Simulation summary

1. CuPt-ordered In2PAs in R3m: LDA volume 26.2 Å^3/atom
2. ordered Ba0.5Sr0.5Sn0.75Si1.25 in Cm, biaxial ε_∥ = -2%, (001) plane: r2SCAN unit cell dimension a 12.84 Å, b lattice parameter 4.178 Å, unit-cell parameter c 13.37 Å, mass density 4.721 g/cm^3, average distance from each atom to its closest neighbor 2.756 Å, shortest Ba–neighbor distance in the first coordination shell 3.139 Å
3. Ni2PdPt in R3m: MACE-MPA-0 (machine-learned potential) formation enthalpy 0.03 eV/atom
4. ClCu3S3Te in R3m, [1-100], [11-20] shear strain component = +1.5%: PET-OMat-S (machine-learned potential) ΔE vs. the undeformed cell 0.360 meV per atom, shear stress τ 0.381 GPa
5. Ge2Pt3SiTi3 in C222_1: r2SCAN (remark: doubtful: it includes the strain energy of another functional's geometry) formation enthalpy -1.01 eV/atom
6. ordered W0.5Mo0.5Te2 in P-3m1, biaxial ε_∥ = +0.75%, (0001) plane: rev-vdW-DF2 ΔE vs. the undeformed cell 1.262 meV per atom, mean in-plane stress σ_∥ (positive = tensile) 1.108 GPa
7. SrZrO3 in P4mm: MACE-MPA-0 (machine-learned potential) volume 14.9 Å^3/atom [measured: SrZrO3 (Pnma): volume 13.79 Å³/atom (diffraction)]
8. 2H-Si: LDA calculated bandgap 0.34 eV [measured: band gap 1.2 eV (4-layer polytype, optical transmission)]